DFT results

1. CrHfP (space group Pnma), (0 0 1) surface plane, 3.7 Å thick layer: r2SCAN (remark: doubtful: it includes the strain energy of another functional's geometry) E$_{surf}$ 2.35 J/m2
2. CdHgTe$_{3}$Zn (space group P3m1): DD-r²SCANH theoretical width of the largest electronic gap close to E$_{F}$ 1.003 eV, theoretical ε(lowest unoccupied) − ε(highest occupied) 1.003 eV
3. Al$_{8}$Si (space group I4/mmm), Cd$_{Al}$ (next to 10 Al and 2 Si), substituted fraction x = 1/64: PBEsol ΔE$_{sub}$ 0.61 eV
4. HfGeSiN4 (space group Cm), Ta substituting for Hf (6-fold site), 1 in 4: PBEsol theoretical width of the largest electronic gap close to E$_{F}$ 1.391 eV, theoretical ε(lowest unoccupied) − ε(highest occupied) 0.000 eV
5. MoSTe (space group Imm2), sheet, 2 layers: optB88-vdW theoretical lowest direct bandgap 1.152 eV
6. Pd$_{14}$ScV (space group P4/mmm), neutral Vac$_{Pd}$ (site 2 of 5), pure-element reservoirs, 32-atom supercell: PBEsol formation energy E$_{f}$ 1.18 eV
7. BrO$_{4}$Tl (space group Pnma), Cd$_{Tl}$, substituted fraction x = 1/4: LDA (remark: doubtful) total spin moment per cell 0.333 Bohr magnetons, highest spin magnetic moment among all atomic sites 0.046 Bohr magnetons
8. Ga$_{3}$N$_{2}$P (space group C2): r2SCAN minimum interatomic distance 1.966 Å
9. Bi$_{3}$ScSe$_{6}$ (space group P2$_{1}$/m): HISS+SOC theoretical energy band gap 0.61 eV
10. InZn$_{5}$Zr$_{6}$ (space group Immm), (0 0 1) surface plane, 13.1 Å thick layer: r2SCAN density of electronic states g(E) within roughly 0.2 eV on either side of the Fermi level 0.826 states/eV per atom
11. hexagonal WSi2 (space group P6222), Sn substituting for Si, 2.78% Sn: r2SCAN a-axis lattice constant 4.601 Å, cell parameter along the c axis 6.636 Å, ⟨d⟩ from the doped site to its 10 NNs 2.702 Å, change in average atomic volume 1.315 %
12. SnSSe (space group P63mc), neutral Se interstitial, 24-atom cell: HSE06+D3(BJ) theoretical width of the largest electronic gap close to E$_{F}$ 0.642 eV, theoretical ε(lowest unoccupied) − ε(highest occupied) 0.000 eV; vs lab value: SnSSe (alloy, P-3m1): band gap 1.59 eV (nanostructure, diffuse reflectance)